Computed values

DFT-LDA run on cubic AlAs, at 1 GPa finished: mean atomic volume = 22 Å³ per atom; vs measured: AlAs (F-43m) at ambient pressure: volume 22.67 Å³/atom (diffraction)
RPBE run on TaW (Cmmm, #65), -1.5% uniaxial strain along [100] finished: mean atomic volume = 17 Å³ per atom
GGA-PBE run on Ru2RhNi (P3m1, #156) finished: mean atomic volume = 13 Å³ per atom
PBEsol+D3(BJ) run on GeSiCSn (Pmn21), +2% uniaxial strain along [001] finished: mean atomic volume = 18 Å³ per atom
r2SCAN+D3(BJ) run on Al2Ge4O11 (P-1, #2) finished: mean atomic volume = 13 Å³ per atom
GGA-PBEsol run on Ti5Al2C3 MAX phase, +0.5% biaxial strain in the (10-10) plane finished: mean atomic volume = 13 Å³ per atom
SevenNet-l3i5+D3(BJ) (machine-learned potential) run on SiCO4 (Cmmm) (remark: doubtful: it relaxed to a cell whose proportions differ from the given one's by over 8%) finished: mean atomic volume = 8 Å³ per atom
PET-OMat-S (machine-learned potential) run on RuNi (P4/mmm, #123), +1.5% uniaxial strain along [100] finished: mean atomic volume = 12 Å³ per atom